Simulation summary

Calculations on ilmenite-type LiAsO3 with LAK yield a calculated excess of the least direct gap over the band gap in LAK of 0.22 eV.
Experimentally, Si0.5Ge0.5 (alloy, amorphous) has an optical gap of 1.45 eV (film, hydrogenated a-Si,Ge:H, about 50 at.% Ge, glow discharge, Tauc plot). Calculations on zinc-blende GeSi [F-43m] with hybrid DFT (HSE06) yield a calculated least direct gap of 2.62 eV and a calculated band gap with spin-orbit coupling of 1.02 eV.
Calculations on rhombohedral MgNiGe2O6 [R3] with DFT (r2SCAN) yield a density of 5.58 g/cm³, an energy above competing phases of 16 meV/atom and a cohesive energy of 5.05 eV/atom.
Calculations on the orthorhombic SrNb8O14 (111) surface [Pbam] with DFT (r2SCAN) (remark: may be polar) yield a surface energy of 1.51 J/m2.
With DFT (r2SCAN), we obtain for the (010) surface of Li3Ir [Pnma] a work function of 2.64 eV.
With Boltzmann equation in r²SCAN+U, we obtain for MgV3O7 [Pnma] (remark: without scattering by spins) a mean lattice thermal conductivity in r2SCAN+U at 300 K in grains of 20 nm of 1.81 W/(m K).
With Boltzmann equation in the hybrid HSE06, we obtain for rhombohedral CuInF6 [R-3] (remark: without scattering by spins) a ratio of the best direction's lattice thermal conductivity to the worst's at 300 K by the Boltzmann equation in HSE06 of 1.45, a lattice thermal conductivity in its worst direction at 300 K by the Boltzmann equation in HSE06 of 4.98 W/(m K) and a mean lattice thermal conductivity in HSE06 at 300 K of 5.71 W/(m K).
With DFT (r2SCAN), we obtain for monoclinic Ca2PtAg [P2_1/m] a root-mean-square Fermi velocity of 6.24 10⁵ m/s, a plasma frequency along a of 3.52 eV, a plasma frequency along b of 4.40 eV and a plasma frequency along c of 4.00 eV.
Calculations on the (310) surface of AuSi [Cmcm] with DFT (r2SCAN) yield a surface energy of 0.73 J/m2.
With DFT (r2SCAN), we obtain for orthorhombic YMn2B6 [Immm] a largest atomic moment of 1.94 μB, a magnetisation of 0.00 T, a size of the spin polarisation at Fermi level of 0.00 % and a lead of parallel spins over the best other order of -134 meV per magnetic atom.
With r²SCAN+rVV10, we obtain for Ag3Bi4O12 [Im-3] a bulk modulus of 133 GPa.
In the lab, AgAlO2 (P63/mmc) shows a volume of 11.09 Å³/atom (diffraction). Calculations on AgAlO2 [P63/mmc] with r²SCAN+U yield a volume of 11.0 Å³/atom.
Calculations on monoclinic Li4Ti5V3O16 [Cm] with r²SCAN+U yield a density of 3.95 g/cm³ and an energy above competing phases of 16 meV/atom.
Calculations on orthorhombic Sc4Ni2C5 [Pmm2] with DFT (r2SCAN) yield a product of λ and the phonons' mean square energy in r2SCAN of 709 meV² and a logarithmic mean energy of the phonons that couple in r2SCAN of 36.8 meV.
Calculations on CsTlMnCl4 [P21/m] with r²SCAN+U+rVV10 yield a bulk modulus of 16 GPa.
With r²SCAN+rVV10, we obtain for tetragonal CuGa3As2Te2 [P-4m2] a volume of 24.7 Å³/atom.